DFT results

Ni8Zr in No. 139 by PET-OMat-S (machine-learned potential) => isotropic shear modulus μ (Hill approximation) 73.81 GPa, Hill Young's modulus EH 195.3 GPa, elastic stiffness coefficient c11 305.3 GPa, elastic stiffness coefficient c12 96.51 GPa, elastic stiffness coefficient c13 152.2 GPa, elastic stiffness coefficient c33 246.1 GPa
GaAgSe2 in No. 84 by DFT (PBEsol) => isotropic shear modulus μ (Hill approximation) 3.37 GPa, Hill Young's modulus EH 8.92 GPa, elastic stiffness coefficient c11 12.79 GPa, elastic stiffness coefficient c12 2.16 GPa, elastic stiffness coefficient c13 3.55 GPa
SnMoV2 in No. 40 by SevenNet-0 (machine-learned potential) => isotropic shear modulus μ (Hill approximation) 54.32 GPa, Hill Young's modulus EH 148.0 GPa, polycrystalline Poisson's ratio ν (Hill average) 0.362, longitudinal acoustic velocity (polycrystalline average) 5.497 km s⁻¹, isotropic aggregate VS 2.554 km s⁻¹, Debye temperature from elastic wave velocities 341.4 K
TaYO4 in No. 36 by optPBE-vdW => isotropic shear modulus μ (Hill approximation) 68.84 GPa, Hill Young's modulus EH 171.0 GPa, polycrystalline Poisson's ratio ν (Hill average) 0.242, longitudinal acoustic velocity (polycrystalline average) 5.432 km s⁻¹, isotropic aggregate VS 3.168 km s⁻¹; vs expt.: TaYO4 (P2/c): Young's modulus = 182 GPa (film, nanoindentation)
RhMn4Ta5 in No. 123 by DFT (r2SCAN) => isotropic shear modulus μ (Hill approximation) 93.48 GPa, Hill Young's modulus EH 249.6 GPa, elastic stiffness coefficient c11 409.0 GPa, elastic stiffness coefficient c12 133.2 GPa, elastic stiffness coefficient c13 209.9 GPa, elastic stiffness coefficient c33 345.2 GPa
Ni4NbHf2Ge4 in No. 71 by MACE-MPA-0 (machine-learned potential) => isotropic shear modulus μ (Hill approximation) 86.76 GPa, Hill Young's modulus EH 223.2 GPa, polycrystalline Poisson's ratio ν (Hill average) 0.286, longitudinal acoustic velocity (polycrystalline average) 5.383 km s⁻¹, isotropic aggregate VS 2.946 km s⁻¹, Debye temperature from elastic wave velocities 399.0 K
Zn3CuBa in No. 221 by MACE-MPA-0 (machine-learned potential) => isotropic shear modulus μ (Hill approximation) 20.19 GPa, Hill Young's modulus EH 51.74 GPa, elastic stiffness coefficient c11 97.47 GPa, elastic stiffness coefficient c12 10.41 GPa, elastic stiffness coefficient c44 11.38 GPa, polycrystalline Poisson's ratio ν (Hill average) 0.281
RuCo8 in No. 139 by DFT (PBEsol) => isotropic shear modulus μ (Hill approximation) 117.7 GPa, Hill Young's modulus EH 299.7 GPa, elastic stiffness coefficient c11 406.1 GPa, elastic stiffness coefficient c12 69.49 GPa, elastic stiffness coefficient c13 177.3 GPa, elastic stiffness coefficient c33 322.6 GPa